| Formula | Space group | Functional | Remark | Enthalpy of formation [eV per atom] | experiment |
|---|---|---|---|---|---|
| In2AsBi | I-42d | WC | - | -0.06 | - |
| IrGe | P63/mmc, #194 | PET-OMAD-S (machine-learned potential) | - | -0.28 | IrGe (Pnma): formation enthalpy -66.2 kJ/mol (by direct synthesis calorimetry) |
| AgSbSn | Pmc21, #26 | r2SCAN | - | 0.13 | - |
| InNaSTe | Cc, #9 | r²SCAN+SOC | - | -0.91 | - |
| RhMoWTa | P4mm, #99 | optB88-vdW | - | -0.10 | - |
| Hf3AuAl3Si2 | P-62m | HSE06 | doubtful: it includes the strain energy of another functional's geometry | -0.55 | - |
| Bi2SrBaNa2 | P-4m2, #115 | N12 | - | -0.48 | - |
| WNb2TiN4 | Pmm2, #25 | PBEsol | - | -1.22 | - |
| CsReCl6 | R-3 | rev-vdW-DF2 | doubtful: it includes the strain energy of another functional's geometry | -1.16 | - |
| Zn3AgRh2 | Cmmm, #65 | RPA@r²SCAN | - | -0.37 | - |
| BiAsSeTe2 | P2/m, #10 | r²SCAN+rVV10 | - | -0.17 | - |
| Ti2NbAl5 | Pmm2 | r²SCAN+rVV10 | - | -0.44 | - |